With Tersoff (force field), we obtain for Ge5Si11 (space group Pm) (+2% biaxial strain in the (010) plane) an energy difference ΔE with respect to the unstrained lattice of 9.431 meV per atom and a half-trace of the in-plane stress tensor (compression negative) of 3.519 GPa.
With LDA, we obtain for rocksalt tin(II) selenide (space group Fm$\bar{3}$m) a bulk modulus B$_{0}$ of 60 GPa. Experiment gives SnSe (alpha-SnSe, GeS type, orthorhombic Pnma) a bulk modulus of 31.1 GPa (synchrotron powder XRD in DAC).
With AM05, we obtain for Ca$_{2}$Y$_{2}$CSb$_{2}$ (space group P$\bar{6}$m2) (remark: doubtful: it includes the strain energy of another functional's geometry) a ΔH$_{f}$ of -0.44 eV atom⁻¹.
With r2SCAN, we obtain for Ba2CaTi3O9 (space group Cmmm) (+2.4% shear strain between [001] and [100]) (remark: doubtful) a hole effective mass (harmonic mean over directions) of 1.233 m_0.
With LDA, we obtain for alpha-elemental tin (space group Fd$\bar{3}$m) an average volume per atom of 33.9 Å³ per atom. As measured, it has a volume of 34.19 Å³/atom (diffraction).
Calculations on MnNbP2 (space group P-3m1) with PBE yield a mean density of states in a window of roughly ±0.2 eV centred on E$_{F}$ of 0.547 states/eV per atom, a ⟨v$_{F}$⟩ of 3.270 10⁵ m/s, a DOS spin polarization near E$_{F}$ of -6.23 % and a maximum spin magnetic moment on a single atom of 1.820 Bohr magnetons.
With r²SCAN+rVV10, we obtain for PbSnSSe (space group P$\bar{6}$m2) an average volume per atom of 35.6 Å³ per atom.
With PBEsol, we obtain for ZrSiC$_{2}$ (space group P3m1) (remark: without LO-TO splitting) a top zone-centre optical mode of 808 cm^-1.
With PBE, we obtain for Li5ClBr4 (space group I4/mmm) (remark: without LO-TO splitting) a top zone-centre optical mode of 343 cm^-1.
Calculations on the calcium zinc oxide CaZn$_{3}$O$_{4}$ (space group Amm2) with PBEsol yield a ΔH$_{f}$ of -1.78 eV atom⁻¹.
With PBEsol, we obtain for the magnesium cobalt oxide MgCo$_{3}$O$_{4}$ (space group Pm) an average nearest-neighbor distance at the 4-coordinate Co site of 1.953 angstrom.
Calculations on GeSnC (space group P3m1) with PET-MAD-S 1.6 (machine-learned potential) yield a ΔH$_{f}$ of 1.52 eV atom⁻¹.
With PBE, we obtain for rhombohedral elemental antimony (space group R$\bar{3}$m) (uniaxial strain ∥ [0001]: +1.5%) a mean lateral strain ε$_{lat}$ of -0.259 %.
Calculations on SnSiO4 (space group C2) (at 3 GPa) with PBE yield a calculated bandgap energy of 3.20 eV.
Calculations on SnSi2O6 (space group C2) with r2SCAN yield an average volume per atom of 14.0 Å³ per atom.
Calculations on Mn$_{6}$GaSn intermetallic (space group P$\bar{6}$m2) (FM ordering) with PBEsol (remark: doubtful) yield a mean density of states in a window of roughly ±0.2 eV centred on E$_{F}$ of 1.420 states/eV per atom and a DOS spin polarization near E$_{F}$ of 44.77 %.